Computed values

Crystal  Space group  System  expt.  Functional  Remark  Result
RhCu  P63/mmc  on the lattice of CoCu  -  GGA-PBE  -  net spin moment 0.00 μ_B/atom
tin (Sn)  No. 225  -  Sn (body-centred tetragonal, I41/amd): density = 7.28 g/cm³  GGA-PBEsol  -  unit cell dimension a 4.739 Å; ρ 7.410 g/cc; mean nearest-neighbour distance 3.351 Å; min. Sn–1NN distance 3.351 Å; distance from tin to the furthest atom in its first coordination sphere 3.351 Å
aluminum nitride (AlN)  -  +1.6% [0001] uniaxial strain  unstrained AlN (wurtzite, P63mc): band gap = 6.2 eV (298 K)  PBEsol+D3  -  calculated band gap E_g 4.33 eV
TaN  P-62m  +1% biaxial strain in the (0001) plane  unstrained TaN (P-62m): volume = 11.34 Å³/atom (diffraction)  PET-OMAD-S (machine-learned potential)  -  volume per atom 11.4 A^3/atom
1T-PtSe2  P-3m1  -  -  DFT-LDA  without LO-TO splitting  highest Γ-point phonon frequency 221 cm⁻¹
SnO2  Fd-3m  on the lattice of TiO2  SnO2 (P42/mnm): band gap = 3.6 eV (n-type)  GW (G₀W₀@PBE)  -  calculated band gap E_g 6.24 eV
MoReS₄ (molybdenum rhenium sulfide)  -  sheet, +3% equibiaxial in-plane strain  -  DFT-LDA  -  vacuum work function 4.64 eV
lithium metaborate (LiBO₂)  No. 14  at 2 gigapascals  LiBO2 (P21/c) at ambient pressure: optical gap = 7.56 eV (vacuum-UV transmission cutoff)  GGA-PBEsol  -  calculated minimum direct band gap 5.983 eV